DFT results

1. ScNi₄Au (No. 216), +3.6% uniaxial strain along [111]: r²SCAN (remark: without LO-TO splitting) highest optical phonon frequency at Γ 354 cm^-1
2. CdZnS₂ (No. 160), -2.4% uniaxial strain along [0001]: AM05 strain energy 3.699 meV per atom, uniaxial stress (tension positive) -2.230 GPa
3. LaIr₂SiAs (No. 107): PET-OMAD-S (machine-learned potential) lowest zone-center optical phonon frequency (negative if imaginary) 86.70 cm^-1
4. CuAgZn₂ (No. 225): HISS V/N 14.4 Å3/atom
5. tungsten ditelluride (No. 160): HSE06 calculated smallest direct gap 1.473 eV
6. In₂Ga₂PAs₃ (No. 160), at 1 GPa: HSEsol calculated band gap 0.56 eV
7. La₄AsTe₃ (No. 65): PET-OMAD-S (machine-learned potential) V/N 31.7 Å3/atom
8. LiScTe₂ (No. 164): HSE06 heat of formation -1.41 eV/atom
9. Ga2BAs3 (Imm2), on the lattice of Ga2BP3: HSE06 calculated smallest direct gap 1.536 eV
10. LaMo₅ (No. 123): PBEsol a-axis length 3.156 Å, c lattice constant 10.61 Å, density 9.728 g/cm³, avg. NN distance rNN 2.754 Å
11. TiV₂Ru (No. 216): LAK V/N 14.4 Å3/atom
12. SrAl₂C₂ (No. 164), +0.8% biaxial strain in the (0001) plane: PBEsol on HSE06 bands with spin–orbit coupling direction-averaged μe at room temperature 184.0 cm2/V·s, 300 K electron mobility averaged within the strain plane 229.3 cm2/V·s, electron mobility perpendicular to the strained plane at room temperature 93.40 cm2/V·s, directionally averaged hole mobility at room temperature 59.71 cm2/V·s, hole mobility at room temperature averaged over directions in the strained plane 71.81 cm2/V·s, μp normal to the strained plane at room temperature 35.51 cm2/V·s
13. AgMgZn₄ (No. 174): RPA@r²SCAN heat of formation -0.07 eV/atom
14. InAl₂GaSb₄ (No. 82): LDA B0 54 GPa
15. Hf₂ZrRh (No. 123), -0.8% uniaxial strain along [110]: r²SCAN lowest zone-center optical phonon frequency (negative if imaginary) 77.96 cm^-1
16. V₂Mn (No. 139), -1% biaxial strain in the (110) plane: r²SCAN lowest zone-center optical phonon frequency (negative if imaginary) 231.6 cm^-1
17. TiPt₂Ga (No. 194): HSEsol DOS within ~0.2 eV of EF 0.319 states/eV per atom
18. CaLa₂TiO₆ (No. 148): r²SCAN V/N 13.6 Å3/atom
19. BSi2Bi (I-42d): r²SCAN B0 88 GPa
20. In₄Al₃As₂Sb₅ (No. 160), +2% uniaxial strain along [0001]: r²SCAN (remark: without LO-TO splitting) highest optical phonon frequency at Γ 341 cm^-1
21. MgZnSe₂ (No. 115), at 1 GPa: HSE06 calculated smallest direct gap 2.995 eV
22. Cs₄Au₂BiSb (No. 38): PBEsol V/N 41.3 Å3/atom
23. InAlS₂ (No. 2): PBEsol a-axis length 5.885 Å, lattice constant b 6.342 Å, c lattice constant 6.353 Å, density 3.672 g/cm³, avg. NN distance rNN 2.431 Å, average distance d_avg from Al to the 4 nearest atoms 2.270 Å
24. CuHg₂GaSe₂S₂ (No. 1): PBEsol B0 65 GPa
25. LuCN₂F (No. 63): PBEsol heat of formation -1.67 eV/atom
26. MoAl₄ (No. 87): HISS+SOC DOS within ~0.2 eV of EF 0.362 states/eV per atom
27. Nb₈V (No. 139): SevenNet-0 (machine-learned potential) (remark: without LO-TO splitting) highest optical phonon frequency at Γ 174 cm^-1
28. CuCd (No. 62): r²SCAN heat of formation 0.07 eV/atom
29. YInSc₂Te₂ (No. 99), +1.6% biaxial strain in the (001) plane: r²SCAN+rVV10 calculated band gap 0.00 eV
30. WAlSe₄ (No. 12): GAM (remark: without LO-TO splitting) highest optical phonon frequency at Γ 301 cm^-1
31. HfVTi2N4 (Cmmm): PET-OMAD-S (machine-learned potential) B0 260 GPa
32. β-gallium oxide (No. 12): PBEsol V/N 10.6 Å3/atom [lab value: volume 10.44 Å³/atom (273 K, diffraction)]